DFT results

Compound & Symmetry & Case & Method & Remark & Result & experiment \\
\hline
A15 Ta$_3$Au & - & +1% strain along the [001] axis, no transverse cell relaxation & HSE12s & - & lowest Γ-point phonon frequency excluding acoustic modes (imaginary reported as negative) 76.22 cm-1 & - \\
Ti2Hf5C7 & R3m & - & DFT (r2SCAN) & without LO-TO splitting & highest optical phonon frequency at Γ 744 cm-1 & - \\
h-BN & - & shear strain of +2.4% between the [11$\bar{2}$0] and [0001] directions & TASK & - & theoretical bandgap energy 5.82 eV & unstrained BN (hexagonal, P63/mmc): band gap = 6.4 eV (approximate) \\
thallium niobium oxide (TlNbO$_4$) & Pnc2 & - & DFT-PBEsol & - & hole eff. mass (directional harmonic avg.) 1.862 m0; Hill-averaged shear modulus G$_H$ 42.91 GPa; E$_{Hill}$ 116.3 GPa; Poisson's ratio (Voigt–Reuss–Hill average) 0.356; polycrystalline longitudinal sound velocity 4.952 km s⁻¹ & - \\
La$_4$Mg$_3$Ga intermetallic & R$\bar{3}$m & +3% [1$\bar{1}$00] uniaxial strain & r²SCAN+SOC & - & V/N 30.5 A^3/atom & - \\
high-temperature hexagonal BaAl$_2$O$_4$ & - & -0.75% [1$\bar{1}$00] uniaxial strain & DFT-PBEsol & without LO-TO splitting & highest optical phonon frequency at Γ 956 cm-1 & - \\
strontium nickel zinc germanide (SrNiZnGe$_2$) & I4mm & - & BLYP & - & DOS within ~0.2 eV of E$_F$ 0.467 states/eV per atom & - \\
AgCu$_2$SbTe$_4$ & I$\bar{4}$2m & +0.75% equibiaxial strain in (110) & DFT-PBEsol & - & V/N 28.9 A^3/atom & - \\
TiV$_2$Mo intermetallic & Fm$\bar{3}$m & - & PET-OMat-S (machine-learned potential) & - & lowest Γ-point phonon frequency excluding acoustic modes (imaginary reported as negative) 157.6 cm-1 & - \\
Pb$_2$Ge$_3$C & Cm & - & DFT (r2SCAN) & without LO-TO splitting & highest optical phonon frequency at Γ 602 cm-1 & - \\
SrScAu$_2$Ga$_2$ intermetallic & P$\bar{3}$m1 & same cell size and shape as SrYAu$_2$Ga$_2$ & DFT-PBEsol & - & lowest Γ-point phonon frequency excluding acoustic modes (imaginary reported as negative) 56.64 cm-1 & - \\
AgAlSiSe$_4$ & I$\bar{4}$ & - & HSE12 & - & theoretical bandgap energy 3.22 eV & - \\
wakefieldite (YVO$_4$) & - & - & SOGGA & - & V/N 13.1 A^3/atom & volume = 13.28 Å³/atom (diffraction) \\
CdTiSeO6 & P312 & - & RPA@r²SCAN & - & formation energy from the elements -1.66 eV per atom & - \\
AgGaSSe & C2/m & - & r²SCAN+rVV10 & - & V/N 23.2 A^3/atom & - \\
Pb$_2$Zn$_3$S$_3$Te$_2$ & R3m & - & PET-MAD-S 1.6 (machine-learned potential) & without LO-TO splitting & highest optical phonon frequency at Γ 297 cm-1 & - \\